Calculated properties

ScAlN2 (space group I41/amd) was studied in PBEsol on HSE06 bands with spin–orbit coupling, where its electron mobility averaged over all directions at 300 K equals 154.3 cm² V⁻¹ s⁻¹, its μe in the basal plane at 300 K equals 132.3 cm² V⁻¹ s⁻¹, its μe,∥c (300 K) equals 198.4 cm² V⁻¹ s⁻¹, its 300 K electron mobility averaged within the strain plane equals 132.3 cm² V⁻¹ s⁻¹, its μe,⊥(300 K) along the strain-plane normal equals 198.4 cm² V⁻¹ s⁻¹ and its hole mobility μh at 300 K (averaged over directions) equals 91.35 cm² V⁻¹ s⁻¹. Within PBEsol on HSE06 bands with spin–orbit coupling, ordered SrS0.5Se0.5 (space group P4/mmm) (under biaxial strain of -2.25% in the (110) plane) is found to have an electron mobility averaged over all directions at 300 K of 54.73 cm² V⁻¹ s⁻¹, a 300 K electron mobility averaged within the strain plane of 54.03 cm² V⁻¹ s⁻¹ and a μe,⊥(300 K) along the strain-plane normal of 56.15 cm² V⁻¹ s⁻¹. Within PBEsol on HSE06 bands with spin–orbit coupling, magnesium boron nitride (Mg3BN3) (space group P4/mmm) (uniaxially strained by +1% along [001]) is found to have an electron mobility averaged over all directions at 300 K of 175.5 cm² V⁻¹ s⁻¹, an electron mobility along the stress direction at 300 K of 105.0 cm² V⁻¹ s⁻¹ and a mean electron mobility transverse to the applied stress at 300 K of 210.7 cm² V⁻¹ s⁻¹. ordered Rb0.5Na0.5ZnP (space group P-3m1) was studied in PBEsol on HSE06 bands with spin–orbit coupling, where its electron mobility averaged over all directions at 300 K equals 348.9 cm² V⁻¹ s⁻¹, its μe in the basal plane at 300 K equals 396.6 cm² V⁻¹ s⁻¹, its μe,∥c (300 K) equals 253.4 cm² V⁻¹ s⁻¹, its hole mobility μh at 300 K (averaged over directions) equals 56.69 cm² V⁻¹ s⁻¹, its hole mobility in the ab plane at 300 K equals 82.74 cm² V⁻¹ s⁻¹ and its hole mobility along the c axis at 300 K equals 4.579 cm² V⁻¹ s⁻¹. Within PBEsol on HSE06 bands with spin–orbit coupling, ordered In0.5Ga0.5S (space group R3m) (under biaxial strain of -1% in the (0001) plane) is found to have an electron mobility averaged over all directions at 300 K of 450.0 cm² V⁻¹ s⁻¹, a 300 K electron mobility averaged within the strain plane of 444.6 cm² V⁻¹ s⁻¹, a μe,⊥(300 K) along the strain-plane normal of 460.9 cm² V⁻¹ s⁻¹, a hole mobility μh at 300 K (averaged over directions) of 57.43 cm² V⁻¹ s⁻¹, an average hole mobility in the strained plane at 300 K of 15.06 cm² V⁻¹ s⁻¹ and a μh,⊥ (⊥ to strained plane, T = 300 K) of 142.2 cm² V⁻¹ s⁻¹. Al1 Ga1 N3 Sc1 (space group I4mm) was studied in PBEsol on HSE06 bands with spin–orbit coupling, where its electron mobility averaged over all directions at 300 K equals 210.2 cm² V⁻¹ s⁻¹, its μe in the basal plane at 300 K equals 314.5 cm² V⁻¹ s⁻¹, its μe,∥c (300 K) equals 1.547 cm² V⁻¹ s⁻¹, its hole mobility μh at 300 K (averaged over directions) equals 159.2 cm² V⁻¹ s⁻¹, its hole mobility in the ab plane at 300 K equals 198.3 cm² V⁻¹ s⁻¹ and its hole mobility along the c axis at 300 K equals 80.96 cm² V⁻¹ s⁻¹. Within PBEsol on HSE06 bands with spin–orbit coupling, BeO (space group P42/mnm) (+2.4% biaxial strain in the (001) plane) is found to have an electron mobility averaged over all directions at 300 K of 408.7 cm² V⁻¹ s⁻¹, a 300 K electron mobility averaged within the strain plane of 397.4 cm² V⁻¹ s⁻¹ and a μe,⊥(300 K) along the strain-plane normal of 431.2 cm² V⁻¹ s⁻¹. Within PBEsol on HSE06 bands with spin–orbit coupling, Al1 B2 N3 (space group Cm) (at a pressure of 12 GPa) is found to have an electron mobility averaged over all directions at 300 K of 104.5 cm² V⁻¹ s⁻¹. Au1 Ga1 Hf1 (space group F-43m) (under biaxial strain of +3% in the (001) plane) was studied in PBEsol on HSE06 bands with spin–orbit coupling, where its electron mobility averaged over all directions at 300 K equals 258.9 cm² V⁻¹ s⁻¹, its 300 K electron mobility averaged within the strain plane equals 355.7 cm² V⁻¹ s⁻¹, its μe,⊥(300 K) along the strain-plane normal equals 65.14 cm² V⁻¹ s⁻¹, its hole mobility μh at 300 K (averaged over directions) equals 176.5 cm² V⁻¹ s⁻¹, its average hole mobility in the strained plane at 300 K equals 153.2 cm² V⁻¹ s⁻¹ and its μh,⊥ (⊥ to strained plane, T = 300 K) equals 223.2 cm² V⁻¹ s⁻¹. Within PBEsol on HSE06 bands with spin–orbit coupling, ordered AlP0.75As0.25 (space group P-4m2) (under biaxial strain of +1% in the (001) plane) (remark: doubtful) is found to have an electron mobility averaged over all directions at 300 K of 554.6 cm² V⁻¹ s⁻¹, a μe,⊥(300 K) along the strain-plane normal of 514.2 cm² V⁻¹ s⁻¹, a hole mobility μh at 300 K (averaged over directions) of 127.3 cm² V⁻¹ s⁻¹, an average hole mobility in the strained plane at 300 K of 127.0 cm² V⁻¹ s⁻¹ and a μh,⊥ (⊥ to strained plane, T = 300 K) of 127.9 cm² V⁻¹ s⁻¹. Al2 N3 Sc1 (space group I-4m2) (uniaxially strained by -1% along [001]) was studied in PBEsol on HSE06 bands with spin–orbit coupling, where its electron mobility averaged over all directions at 300 K equals 483.1 cm² V⁻¹ s⁻¹, its electron mobility along the stress direction at 300 K equals 455.6 cm² V⁻¹ s⁻¹, its mean electron mobility transverse to the applied stress at 300 K equals 496.9 cm² V⁻¹ s⁻¹, its hole mobility μh at 300 K (averaged over directions) equals 23.09 cm² V⁻¹ s⁻¹, its hole mobility along the stress direction at 300 K equals 31.47 cm² V⁻¹ s⁻¹ and its average hole mobility perpendicular to the stress at 300 K equals 18.91 cm² V⁻¹ s⁻¹. zincblende Si0.5Ge0.5 (space group F-43m) (shear strain of +3% between the [001] and [110] directions) was studied in PBEsol on HSE06 bands with spin–orbit coupling, where its electron mobility averaged over all directions at 300 K equals 532.9 cm² V⁻¹ s⁻¹ and its hole mobility μh at 300 K (averaged over directions) equals 3411 cm² V⁻¹ s⁻¹. Within PBEsol on HSE06 bands with spin–orbit coupling, half-Heusler LiMgAs is found to have an electron mobility averaged over all directions at 300 K of 232.9 cm² V⁻¹ s⁻¹ and a hole mobility μh at 300 K (averaged over directions) of 70.03 cm² V⁻¹ s⁻¹. ordered In0.5Ga0.25Al0.25N (space group P-42m) (under biaxial strain of -2% in the (001) plane) was studied in PBEsol on HSE06 bands with spin–orbit coupling, where its electron mobility averaged over all directions at 300 K equals 1342 cm² V⁻¹ s⁻¹, its 300 K electron mobility averaged within the strain plane equals 1359 cm² V⁻¹ s⁻¹, its μe,⊥(300 K) along the strain-plane normal equals 1309 cm² V⁻¹ s⁻¹, its hole mobility μh at 300 K (averaged over directions) equals 61.05 cm² V⁻¹ s⁻¹, its average hole mobility in the strained plane at 300 K equals 63.87 cm² V⁻¹ s⁻¹ and its μh,⊥ (⊥ to strained plane, T = 300 K) equals 55.40 cm² V⁻¹ s⁻¹. CuPt-ordered In0.5Ga0.5P (space group R3m) (under biaxial strain of +3% in the (10-10) plane) was studied in PBEsol on HSE06 bands with spin–orbit coupling, where its electron mobility averaged over all directions at 300 K equals 2690 cm² V⁻¹ s⁻¹, its 300 K electron mobility averaged within the strain plane equals 2627 cm² V⁻¹ s⁻¹, its μe,⊥(300 K) along the strain-plane normal equals 2816 cm² V⁻¹ s⁻¹, its hole mobility μh at 300 K (averaged over directions) equals 277.1 cm² V⁻¹ s⁻¹, its average hole mobility in the strained plane at 300 K equals 121.5 cm² V⁻¹ s⁻¹ and its μh,⊥ (⊥ to strained plane, T = 300 K) equals 588.3 cm² V⁻¹ s⁻¹. In the lab, In0.5Ga0.5P (alloy, F-43m) shows an electron mobility of 3000 cm²/(V s) (2e+15 carriers per cm³, 300 K, undoped, n-type) and a hole mobility of 40 cm²/(V s) (1e+18 carriers per cm³, 300 K, p-type, Zn-doped). Within PBEsol on HSE06 bands with spin–orbit coupling, CaSr2As2 (space group P-3m1) is found to have an electron mobility averaged over all directions at 300 K of 67.94 cm² V⁻¹ s⁻¹, a μe in the basal plane at 300 K of 67.84 cm² V⁻¹ s⁻¹, a μe,∥c (300 K) of 68.15 cm² V⁻¹ s⁻¹, a hole mobility μh at 300 K (averaged over directions) of 57.87 cm² V⁻¹ s⁻¹, a hole mobility in the ab plane at 300 K of 24.22 cm² V⁻¹ s⁻¹ and a hole mobility along the c axis at 300 K of 125.2 cm² V⁻¹ s⁻¹. Within PBEsol on HSE06 bands with spin–orbit coupling, Sc2 Se2 Te1 (space group Immm) (at a pressure of 2 GPa) is found to have an electron mobility averaged over all directions at 300 K of 63.67 cm² V⁻¹ s⁻¹ and a hole mobility μh at 300 K (averaged over directions) of 253.6 cm² V⁻¹ s⁻¹. Within PBEsol on HSE06 bands with spin–orbit coupling, rocksalt gallium(III) nitride (space group Fm-3m) is found to have an electron mobility averaged over all directions at 300 K of 894.8 cm² V⁻¹ s⁻¹, an electron mobility along the stress direction at 300 K of 894.8 cm² V⁻¹ s⁻¹, a mean electron mobility transverse to the applied stress at 300 K of 894.8 cm² V⁻¹ s⁻¹, a hole mobility μh at 300 K (averaged over directions) of 81.45 cm² V⁻¹ s⁻¹, a hole mobility along the stress direction at 300 K of 81.45 cm² V⁻¹ s⁻¹ and an average hole mobility perpendicular to the stress at 300 K of 81.45 cm² V⁻¹ s⁻¹. Measurements on GaN (hexagonal, P63mc) find an electron mobility of 1200 cm²/(V s) (300 K). Measurements on GaN (wurtzite, P63mc) find a hole mobility of 30 cm²/(V s) (300 K). Ca1 Hf1 N2 (space group R-3m) was studied in PBEsol on HSE06 bands with spin–orbit coupling, where its electron mobility averaged over all directions at 300 K equals 327.9 cm² V⁻¹ s⁻¹, its μe in the basal plane at 300 K equals 332.6 cm² V⁻¹ s⁻¹, its μe,∥c (300 K) equals 318.7 cm² V⁻¹ s⁻¹, its hole mobility μh at 300 K (averaged over directions) equals 188.8 cm² V⁻¹ s⁻¹, its hole mobility in the ab plane at 300 K equals 227.1 cm² V⁻¹ s⁻¹ and its hole mobility along the c axis at 300 K equals 112.2 cm² V⁻¹ s⁻¹. Zn2STe (space group P3m1) (+1.5% uniaxial strain along [0001]) was studied in PBEsol on HSE06 bands with spin–orbit coupling, where its electron mobility averaged over all directions at 300 K equals 394.2 cm² V⁻¹ s⁻¹, its electron mobility along the stress direction at 300 K equals 469.6 cm² V⁻¹ s⁻¹, its mean electron mobility transverse to the applied stress at 300 K equals 356.4 cm² V⁻¹ s⁻¹, its hole mobility μh at 300 K (averaged over directions) equals 126.5 cm² V⁻¹ s⁻¹, its hole mobility along the stress direction at 300 K equals 22.81 cm² V⁻¹ s⁻¹ and its average hole mobility perpendicular to the stress at 300 K equals 178.3 cm² V⁻¹ s⁻¹. Within PBEsol on HSE06 bands with spin–orbit coupling, Ba2AuAs (space group R-3m) is found to have an electron mobility averaged over all directions at 300 K of 141.0 cm² V⁻¹ s⁻¹, a μe in the basal plane at 300 K of 129.8 cm² V⁻¹ s⁻¹ and a μe,∥c (300 K) of 163.3 cm² V⁻¹ s⁻¹. zinc-blende CdS (space group F-43m) was studied in PBEsol on HSE06 bands with spin–orbit coupling, where its electron mobility averaged over all directions at 300 K equals 416.6 cm² V⁻¹ s⁻¹, its electron mobility along the stress direction at 300 K equals 416.6 cm² V⁻¹ s⁻¹, its mean electron mobility transverse to the applied stress at 300 K equals 416.6 cm² V⁻¹ s⁻¹, its hole mobility μh at 300 K (averaged over directions) equals 29.26 cm² V⁻¹ s⁻¹, its hole mobility along the stress direction at 300 K equals 29.26 cm² V⁻¹ s⁻¹ and its average hole mobility perpendicular to the stress at 300 K equals 29.26 cm² V⁻¹ s⁻¹. Experiment gives it an electron mobility of 20 cm²/(V s) (sphalerite). Experiment gives CdS (P63mc) a hole mobility of 0.005 m²/(V s) (300 K, pure). ZnTiN2 (space group I-42d) was studied in PBEsol on HSE06 bands with spin–orbit coupling, where its electron mobility averaged over all directions at 300 K equals 242.3 cm² V⁻¹ s⁻¹, its μe in the basal plane at 300 K equals 239.6 cm² V⁻¹ s⁻¹, its μe,∥c (300 K) equals 247.6 cm² V⁻¹ s⁻¹, its 300 K electron mobility averaged within the strain plane equals 239.6 cm² V⁻¹ s⁻¹, its μe,⊥(300 K) along the strain-plane normal equals 247.6 cm² V⁻¹ s⁻¹ and its hole mobility μh at 300 K (averaged over directions) equals 74.51 cm² V⁻¹ s⁻¹. ScInAl2N4 (space group R3m) (+0.5% biaxial strain in the (0001) plane) was studied in PBEsol on HSE06 bands with spin–orbit coupling, where its electron mobility averaged over all directions at 300 K equals 140.8 cm² V⁻¹ s⁻¹, its 300 K electron mobility averaged within the strain plane equals 156.2 cm² V⁻¹ s⁻¹, its μe,⊥(300 K) along the strain-plane normal equals 109.8 cm² V⁻¹ s⁻¹, its hole mobility μh at 300 K (averaged over directions) equals 92.73 cm² V⁻¹ s⁻¹, its average hole mobility in the strained plane at 300 K equals 42.21 cm² V⁻¹ s⁻¹ and its μh,⊥ (⊥ to strained plane, T = 300 K) equals 193.8 cm² V⁻¹ s⁻¹. InS (space group R3m) (-3.6% biaxial strain in the (0001) plane) was studied in PBEsol on HSE06 bands with spin–orbit coupling, where its electron mobility averaged over all directions at 300 K equals 184.8 cm² V⁻¹ s⁻¹, its 300 K electron mobility averaged within the strain plane equals 166.1 cm² V⁻¹ s⁻¹, its μe,⊥(300 K) along the strain-plane normal equals 222.2 cm² V⁻¹ s⁻¹, its hole mobility μh at 300 K (averaged over directions) equals 40.88 cm² V⁻¹ s⁻¹, its average hole mobility in the strained plane at 300 K equals 8.059 cm² V⁻¹ s⁻¹ and its μh,⊥ (⊥ to strained plane, T = 300 K) equals 106.5 cm² V⁻¹ s⁻¹. Measurements on unstrained InS (Pnnm) find an electron mobility of 50 cm²/(V s) (single crystal, 295 K, Hall mobility, Hall effect). Within PBEsol on HSE06 bands with spin–orbit coupling, ordered Sc0.75Al0.25N (space group Pm-3m) (at a pressure of 20 GPa) is found to have an electron mobility averaged over all directions at 300 K of 411.4 cm² V⁻¹ s⁻¹ and a hole mobility μh at 300 K (averaged over directions) of 262.2 cm² V⁻¹ s⁻¹. Within PBEsol on HSE06 bands with spin–orbit coupling, As1 B1 Ga1 N1 (space group P-6m2) (under biaxial strain of +1% in the (0001) plane) is found to have an electron mobility averaged over all directions at 300 K of 1613 cm² V⁻¹ s⁻¹, a 300 K electron mobility averaged within the strain plane of 2290 cm² V⁻¹ s⁻¹, a μe,⊥(300 K) along the strain-plane normal of 258.9 cm² V⁻¹ s⁻¹, a hole mobility μh at 300 K (averaged over directions) of 760.7 cm² V⁻¹ s⁻¹, an average hole mobility in the strained plane at 300 K of 1087 cm² V⁻¹ s⁻¹ and a μh,⊥ (⊥ to strained plane, T = 300 K) of 108.0 cm² V⁻¹ s⁻¹. Within PBEsol on HSE06 bands with spin–orbit coupling, aluminum arsenide (AlAs) (under biaxial strain of -0.5% in the (111) plane) is found to have an electron mobility averaged over all directions at 300 K of 485.4 cm² V⁻¹ s⁻¹, a 300 K electron mobility averaged within the strain plane of 472.7 cm² V⁻¹ s⁻¹, a μe,⊥(300 K) along the strain-plane normal of 510.9 cm² V⁻¹ s⁻¹, a hole mobility μh at 300 K (averaged over directions) of 231.1 cm² V⁻¹ s⁻¹, an average hole mobility in the strained plane at 300 K of 286.0 cm² V⁻¹ s⁻¹ and a μh,⊥ (⊥ to strained plane, T = 300 K) of 121.1 cm² V⁻¹ s⁻¹. Measurements on unstrained AlAs (F-43m) find an electron mobility of 294 cm²/(V s) (300 K, Hall mobility, relatively pure samples) and a hole mobility of 200 cm²/(V s) (291 K). Within PBEsol on HSE06 bands with spin–orbit coupling, ordered Mg0.5Cd0.25Zn0.25O (space group P4mm) (under biaxial strain of -1.5% in the (001) plane) is found to have an electron mobility averaged over all directions at 300 K of 127.6 cm² V⁻¹ s⁻¹, a 300 K electron mobility averaged within the strain plane of 145.1 cm² V⁻¹ s⁻¹ and a μe,⊥(300 K) along the strain-plane normal of 92.50 cm² V⁻¹ s⁻¹. Within PBEsol on HSE06 bands with spin–orbit coupling, B2 N1 P1 (space group Pmn2_1) (shear strain of +1.8% between the [100] and [010] directions) is found to have an electron mobility averaged over all directions at 300 K of 225.9 cm² V⁻¹ s⁻¹ and a hole mobility μh at 300 K (averaged over directions) of 691.4 cm² V⁻¹ s⁻¹. defect stannite ZnGa2Se4 (space group I-42m) was studied in PBEsol on HSE06 bands with spin–orbit coupling, where its electron mobility averaged over all directions at 300 K equals 658.5 cm² V⁻¹ s⁻¹, its μe in the basal plane at 300 K equals 698.5 cm² V⁻¹ s⁻¹, its μe,∥c (300 K) equals 578.3 cm² V⁻¹ s⁻¹, its hole mobility μh at 300 K (averaged over directions) equals 94.57 cm² V⁻¹ s⁻¹, its hole mobility in the ab plane at 300 K equals 106.5 cm² V⁻¹ s⁻¹ and its hole mobility along the c axis at 300 K equals 70.80 cm² V⁻¹ s⁻¹. Ga2Al2N3P (space group Cmm2) was studied in PBEsol on HSE06 bands with spin–orbit coupling, where its electron mobility averaged over all directions at 300 K equals 875.5 cm² V⁻¹ s⁻¹, its 300 K electron mobility averaged within the strain plane equals 908.4 cm² V⁻¹ s⁻¹, its μe,⊥(300 K) along the strain-plane normal equals 809.5 cm² V⁻¹ s⁻¹, its hole mobility μh at 300 K (averaged over directions) equals 116.4 cm² V⁻¹ s⁻¹, its average hole mobility in the strained plane at 300 K equals 132.2 cm² V⁻¹ s⁻¹ and its μh,⊥ (⊥ to strained plane, T = 300 K) equals 84.77 cm² V⁻¹ s⁻¹.